Computed values

When BiVO₂(SeO₃)₂ (P2₁/c, monoclinic) is calculated with r²SCAN, corrected for spin-orbit coupling, the calculated band gap is 2.51 eV.
When OsO₂ (P4₂/mnm, tetragonal) is calculated with HSE06 hybrid DFT, the calculated band gap is 0.47 eV.
When NaLiHSiB₃O₈ (P2₁/c, monoclinic) is calculated with rVV10, the calculated band gap is 5.04 eV.
When orthorhombic Ba₂SiO₄ (Pnma, orthorhombic) (structure from r2SCAN relaxation) is calculated with HLE17, the calculated band gap is 5.81 eV.
We ran B3LYP on MnGeAs₂ (I-42d, tetragonal) (structure from r2SCAN relaxation) and found that its calculated band gap is 1.99 eV.
As measured, BaSnO3 (Pm-3m) has a band gap of 3.1 eV (perovskite). We ran AM05 on cubic BaSnO₃ (Pm-3m, cubic) and found that its calculated band gap is 0.83 eV.
When Sr2Co2O5 (Ima2) is calculated with r2SCAN meta-GGA, the calculated band gap is 0.63 eV.
Experimentally, Na2In2SiS6 (Cc) has a band gap of 3.27 eV (monoclinic). We ran B3LYP on Na₂In₂SiS₆ (Cc, monoclinic) (structure from r2SCAN relaxation) and found that its calculated band gap is 3.73 eV.
When Bi₂CdS₄ (C2/m, monoclinic) (using the r2SCAN-rVV10 relaxed structure) is calculated with DD-RSH-CAM with spin-orbit coupling, the calculated band gap is 1.59 eV.
When Rb₃Nb₂AsSe₁₁ (Cc, monoclinic) (using the r2SCAN-rVV10 relaxed structure) is calculated with G0W0 from r²SCAN, the calculated band gap is 2.31 eV.
Experimentally, Bi2Te3 (R-3m) has a band gap of 0.15 eV (tellurobismuthite). When tellurobismuthite (Bi₂Te₃) (using the r2SCAN-rVV10 relaxed structure) is calculated with r²SCANh, the calculated band gap is 1.04 eV.
Experimentally, KTaO3 (Pm-3m) has a band gap of 3.5 eV (n-type). We ran HSEsol on cubic KTaO₃ and found that its calculated band gap is 3.55 eV.
As measured, NaH3Se2O6 (P21/c) has an optical gap of 4.9 eV (single crystal, 298 K, approximate value, optical absorption edge). We ran r²SCANh on NaH₃Se₂O₆ (P2₁/c, monoclinic) (structure from r2SCAN relaxation) and found that its calculated band gap is 5.57 eV.
In experiments on CdCr2Se4 (Fd-3m), the optical gap is 1.32 eV (spinel, absorption edge). When CdCr₂Se₄ spinel is calculated with revPBE, the calculated band gap is 0.52 eV.
We ran PBE0 on Zn₂MoO₄(SeO₃) (P2₁, monoclinic) and found that its calculated band gap is 6.14 eV.
When CaC2 (I4/mmm) is calculated with vdW-DF-cx, the calculated band gap is 1.18 eV.
We ran optB88-vdW on phenakite-type Li₂MoO₄ and found that its calculated band gap is 4.31 eV.
We ran HSE06 hybrid DFT on cubic KCoF₃ and found that its calculated band gap is 5.09 eV.
Experiment gives Cs2NaFeCl6 (Fm-3m) an optical gap of 2.1 eV (roughly, at room temperature, by optical absorption and photoluminescence, on a single crystal). When double perovskite Cs₂NaFeCl₆ is calculated with r²SCAN0, the calculated band gap is 4.38 eV.
Experiment gives SnS (Pnma) a band gap of 1.1 eV. We ran B3LYP on alpha-SnS and found that its calculated band gap is 2.55 eV.
Experiment gives Cu2MgSiS4 (Pmn21) a band gap of 3.2 eV (powder, UV/Vis/NIR diffuse reflectance). We ran revPBE on wurtzite-stannite Cu₂MgSiS₄ and found that its calculated band gap is 1.59 eV.
In experiments on Ag3CuS2 (I41/amd), the band gap is 1.05 eV (room-temperature tetragonal, powder, 300 K, diffuse reflectance). We ran r²SCAN with spin-orbit coupling on Ag3CuS2 (I41/amd) (on the r2SCAN structure) and found that its calculated band gap is 0.46 eV.
Experiment gives CsBa2SnS4Cl (α, monoclinic) a band gap of 2.6 eV. When CsBa₂SnS₄Cl (P2₁/c, monoclinic) is calculated with HSE06 hybrid DFT, the calculated band gap is 3.79 eV.
Experiment gives Cs2Hg6S7 (P42nm) a band gap of 1.64 eV (direct). We ran PBE0 on Cs₂Hg₆S₇ (P4₂nm, tetragonal) (using the r2SCAN-rVV10 relaxed structure) and found that its calculated band gap is 2.16 eV.